DFT results

Crystal, Symmetry, System, Functional, Remark, "Calculated direct gap Eg,dir [eV]", observed
(11-20) AgV3S6 surface, R-3, 8.2 Å thick layer, HSE06 hybrid DFT, doubtful, 0.385, -
(110) half-Heusler PdZrGe surface, -, 4.3 Å thick layer, HSE06 hybrid DFT, -, 0.922, -
ordered MoS0.5Se1.5, Pmc21, "nanosheet, N = 2 layers", optB86b-vdW, -, 1.310, -
(100) AgCs3F4 surface, Immm, 10.1 Å thick layer, HISS, -, 3.770, -
(100) ordered Si0.5Sn0.5 surface, Pmna, H-terminated 6.3 Å slab, HSE06 hybrid DFT, -, 1.635, -
PbHfO3 (lead hafnium oxide), P21/m, -, HSE06 hybrid DFT, -, 3.919, "PbHfO3 (perovskite, Pbam): band gap = 3.4 eV (optical measurement)"
Ba2HfS2Se2, I4/mmm, "(100) surface, 12.3 Å film", N12-SX, -, 1.805, -
(11-20) GaNaSi surface, P63/mmc, 4.1 Å thick layer, HSE06 hybrid DFT, -, 1.147, -
SnZrS3Se, Pmn21, "nanosheet, 1 monolayer", HISS+SOC, -, 1.948, -
In4AlAs3Sb2, R3m, "(11-20) surface, 6.5 Å film", HSE06 hybrid DFT, -, 1.023, -
(100) BiScS3 surface, P21/m, 12.2 Å thick layer, HISS+SOC, -, 1.536, -
BaKSb, P63/mmc, -, AM05, -, 0.371, -
In2Sr2O5, -, "(100)-oriented film, ca. 14 Å thick, in the ordered crystal's own setting", r2SCAN meta-GGA, -, 2.311, -
(100) AlB2P2As surface, C2, 10.3 Å thick layer, HSE12s+SOC, -, 1.212, -
(010) NbCuO3 surface, P-1, 4.5 Å thick layer, HISS, -, 2.928, "bulk NbCuO3 (C2/m): smallest direct gap = 2.09 eV (powder, diffuse reflectance)"
Bi2ZnO4, C2/m, -, HSE06 hybrid DFT, -, 3.477, -